With vdW-DF, we obtain for sulvanite Cu3NbS4 a V/N of 22.4 Å³ per atom. As measured, Cu3NbS4 (P-43m) has a volume of 20.80 Å³/atom (294 K, diffraction).
Calculations on Nb2AlC in #166 ((0001) in-plane biaxial strain of +1.5%) with r2SCAN+D3(BJ) yield a V/N of 14.9 Å³ per atom.
Calculations on Mg2SnSiO6 in #12 with r2SCAN yield a V/N of 9.5 Å³ per atom.
With EAM (force field), we obtain for Pt2Co3 in #166 a V/N of 12.6 Å³ per atom.
With PET-MAD-S 1.6 (machine-learned potential), we obtain for In4P3Sb in #160 a V/N of 27.8 Å³ per atom.
With LDA, we obtain for Cu3BS4 in #121 a V/N of 15.0 Å³ per atom.
Calculations on TiNbWAl in P4mm (at 7.5 GPa) with PBEsol yield a V/N of 15.5 Å³ per atom.
With SevenNet-l3i5 (machine-learned potential), we obtain for MnAl12 in Im-3 a V/N of 16.1 Å³ per atom.
Calculations on SrLaPt2Zn2 in #164 with revTPSS yield a V/N of 22.2 Å³ per atom.
Calculations on Mo3Sn in #123 with HSE06 yield a V/N of 16.4 Å³ per atom.
With PBEsol, we obtain for MgRh2Si in #225 a V/N of 13.1 Å³ per atom.
With r2SCAN, we obtain for SeO3 in #52 a V/N of 10.4 Å³ per atom. Experimentally, SeO3 (P-421c) has a volume of 15.32 Å³/atom (diffraction).
With PET-OMat-S (machine-learned potential), we obtain for TiTaCo2Si2 in #38 a V/N of 13.3 Å³ per atom.
With HSE06, we obtain for In5P4Sb in #160 a V/N of 27.4 Å³ per atom.
With PET-OMat-S+D3(BJ) (machine-learned potential), we obtain for CdZn3O4 in #25 a V/N of 13.1 Å³ per atom.
With HSE06, we obtain for LaAu2Zn2 in I4/mmm (+1% uniaxial strain along [001]) a V/N of 21.3 Å³ per atom.
With r2SCAN, we obtain for InAlN2 in #166 a V/N of 10.4 Å³ per atom.
Calculations on BaSrCa2O2S2 in #156 with r2SCAN yield a V/N of 24.6 Å³ per atom.
Calculations on TiSi in #123 with PET-OMAD-S (machine-learned potential) yield a V/N of 14.8 Å³ per atom.
With PET-OMAD-S (machine-learned potential), we obtain for YTaAs in #139 ((001) in-plane biaxial strain of +2.25%) a V/N of 20.4 Å³ per atom.
Calculations on BaGaTaO5 in #15 with MACE-MPA-0 (machine-learned potential) yield a V/N of 15.0 Å³ per atom.
Calculations on chalcopyrite-type CuPN2 with BLYP yield a V/N of 10.3 Å³ per atom.
Calculations on BaIr in #166 with r2SCAN (remark: doubtful: the run may have ended in a false, metastable or unconverged electronic or spin state) yield a V/N of 36.7 Å³ per atom.
Calculations on B5PAs3Sb in #160 with PET-OMat-S (machine-learned potential) yield a V/N of 14.4 Å³ per atom.
With r2SCAN, we obtain for Al2CS in #115 a V/N of 15.2 Å³ per atom.
With HSE06, we obtain for In3AlAs4 in #160 (+2.4% uniaxial deformation along [11-20]) a V/N of 27.3 Å³ per atom.
With PET-OMat-S+D3(BJ) (machine-learned potential), we obtain for WMoS3Se in P3m1 a V/N of 18.1 Å³ per atom.
With LDA, we obtain for AlSiP in #156 (-3% uniaxial deformation along [0001]) a V/N of 19.6 Å³ per atom.
Calculations on LiAgS in #67 with SevenNet-0+D3(BJ) (machine-learned potential) yield a V/N of 18.4 Å³ per atom.
With r2SCAN+SOC, we obtain for CaZnLaAg in #99 a V/N of 26.0 Å³ per atom.
With PBEsol, we obtain for HgHfCl6 in R-3 (+4.5% uniaxial strain along [0001]) a V/N of 25.4 Å³ per atom.
Calculations on Bi2AsSe2 in #12 with LDA yield a V/N of 26.4 Å³ per atom.